Computed values

[r2SCAN+rVV10 with HSE06 band edges] P63/mmc Hf(0001) on Cm AlGa3N4(010) [wurtzite (11-20)] (remark: this method failed a lab check: a barrier's change between two metals on one substrate): Schottky barrier height for electrons = 0.884 eV, Schottky barrier height for holes = 2.85 eV
[r2SCAN+rVV10 with HSE06 band edges] CaPtO₃ (010)/MgCl₂ (0001): VBO (CaPtO₃ − MgCl₂) = 6.02 eV, CBO (CaPtO₃ − MgCl₂) = 2.13 eV
[r2SCAN+rVV10] rhombohedral Ga₂O₃ (01-12)/TeO₃ (01-12), lattice match 2: ideal work of separation (W_sep) = 2.36 J/m^2, minimum distance across the interface d_min = 1.88 angstrom, interfacial dipole = -2.19 eV
[r2SCAN+rVV10] Fddd BaAu2P4(001) on Fm-3m TmN(100): minimum distance across the interface d_min = 1.75 angstrom
[r2SCAN+rVV10] Fm-3m Pt(100) on Ia-3 In2O3(100): minimum distance across the interface d_min = 1.97 angstrom
[r2SCAN+rVV10] Cr(110) on YTaO4(010) (M′-fergusonite structure): separation between the metal and substrate slabs = 1.46 angstrom
[r2SCAN+rVV10] Pmn21 WTe2(001) on F-43m AlSb(110) (remark: this method failed a lab check: work of separation): ideal work of separation (W_sep) = 0.215 J/m^2
[r2SCAN+rVV10] InGaAs₂ (112) [zincblende (110)]/Tm₂O₃ (110): ideal work of separation (W_sep) = 0.696 J/m^2, minimum distance across the interface d_min = 1.95 angstrom, interfacial dipole = 1.74 eV
[r2SCAN+rVV10] Xe (110)/trigonal SiO₂ (10-11), lattice match 2: minimum distance across the interface d_min = 2.59 angstrom
[r2SCAN+rVV10 with HSE06 band edges] Fm-3m RbBr(100) on Fd-3m Gd2Ti2O7(100) (remark: 4f levels left out): VBO (RbBr − Gd₂Ti₂O₇) = -0.426 eV, CBO (RbBr − Gd₂Ti₂O₇) = 0.443 eV
[r2SCAN+rVV10 with HSE06 band edges] ZrSe₂/MoS₂ bilayer (remark: this method failed a lab check: barrier for holes): VBO (MoS₂ − ZrSe₂) = -0.265 eV
[r2SCAN+rVV10] Ba₂Nb₅O₉ (001)/TiN (100), lattice match 2: ideal work of separation (W_sep) = 1.07 J/m^2, minimum distance across the interface d_min = 2.29 angstrom, contact potential V_c = 0.420 eV
[r2SCAN+rVV10 with HSE06 band edges] Fm-3m CaF2(110) on F-43m CdTe(110): VBO (CaF₂ − CdTe) = -4.54 eV, CBO (CaF₂ − CdTe) = 3.66 eV
[HSE06] ZnAs (zinc monoarsenide) (Pbca, no. 61): theoretical E_g = 0.90 eV [measured: band gap 0.9 eV (diffuse reflectance)]
[r2SCAN+rVV10] ML PtSe₂/Au (100) interface: work of separation without relaxation = 0.884 J/m^2, sheet-to-surface distance = 2.54 angstrom, contact work function = 5.19 eV, vacuum level (VL) shift due to the added sheet = -0.252 eV
[r2SCAN+rVV10] 2L-AsI₃ (remark: this method failed a lab check: normal stiffness): normal traction–separation stiffness = 25.1 GPa/nm
[r2SCAN+rVV10] InGaP₂ (112) [zincblende (110)]/CuAlS₂ (101), lattice match 2: ideal work of separation (W_sep) = 0.954 J/m^2, minimum distance across the interface d_min = 2.18 angstrom, interfacial dipole = -0.132 eV
[r2SCAN+rVV10] SrHBr (001)/PbS (100), lattice match 2: ideal work of separation (W_sep) = 0.247 J/m^2, minimum distance across the interface d_min = 3.57 angstrom, interfacial dipole = -0.0231 eV
[r2SCAN+rVV10] Nb₂GaC (0001)/Cu (111): ideal work of separation (W_sep) = 4.39 J/m^2, minimum distance across the interface d_min = 2.51 angstrom, contact potential V_c = -0.0353 eV
[r2SCAN+rVV10 with HSE06 band edges] Fm-3m SrTe(100) on R-3m Ba3As2O8(01-12): VBO (SrTe − Ba₃As₂O₈) = 3.52 eV, CBO (SrTe − Ba₃As₂O₈) = -0.554 eV
[r2SCAN+rVV10 with HSE06 band edges] InOCl/In2Se3-tet bilayer (remark: this method failed a lab check: barrier for holes): VBO (In₂Se₃-tet − InOCl) = 3.22 eV
[HSE06] chalcopyrite magnesium germanium arsenide: theoretical smallest direct band-gap energy E_g,dir = 1.57 eV, theoretical E_gap with SO coupling = 1.51 eV
[r2SCAN+rVV10 with HSE06 band edges] Pm-3m VTc(111) on Pnma BiF3(100) (remark: this method failed a lab check: a barrier's change between two metals on one substrate): Schottky barrier height for electrons = 3.06 eV, Schottky barrier height for holes = 2.70 eV
[r2SCAN+rVV10 with HSE06 band edges] HfS₂/HfNI bilayer: CBO (HfS₂ − HfNI) = -1.01 eV
[r2SCAN+rVV10 with HSE06 band edges] P63/mmc Li3P(10-10) on I-42m Ag2ZnSnS4(110): VBO (Li₃P − Ag₂ZnSnS₄) = 1.15 eV, CBO (Li₃P − Ag₂ZnSnS₄) = 1.11 eV
[r2SCAN+rVV10 with HSE06 band edges] Tb (0001) contact on rhombohedral InSe (0001), lattice match 2 (remark: this method failed a lab check: a barrier's change between two metals on one substrate; 4f levels left out): Schottky barrier height for electrons = 0.786 eV, Schottky barrier height for holes = 0.338 eV
[r2SCAN+rVV10] LaTaO₄ (100)/Si (100), lattice match 3: ideal work of separation (W_sep) = 0.973 J/m^2, minimum distance across the interface d_min = 1.73 angstrom, interfacial dipole = -2.08 eV
[r2SCAN+rVV10 with HSE06 band edges] Sc₂Te₃ (001)/trigonal SiO₂ (10-11), lattice match 2: VBO (Sc₂Te₃ − SiO₂) = 4.06 eV, CBO (Sc₂Te₃ − SiO₂) = -3.48 eV
[r2SCAN+rVV10] Zr (0001)/BaSiO₃ (001): minimum distance across the interface d_min = 2.12 angstrom, interfacial dipole = 2.81 eV
[r2SCAN+rVV10 with HSE06 band edges] BN/MoSe₂ bilayer: CBO (BN − MoSe₂) = 2.75 eV
[r2SCAN+rVV10] F-43m ZnSe(100) on I-42d MgGeP2(001): minimum distance across the interface d_min = 2.31 angstrom
[dielectric-dependent PBE0] amorphous Sc0.6Al0.4O0.91N0.39 on GaN (remark: a learned potential made the glass): theoretical E_g of the dielectric = 4.70 eV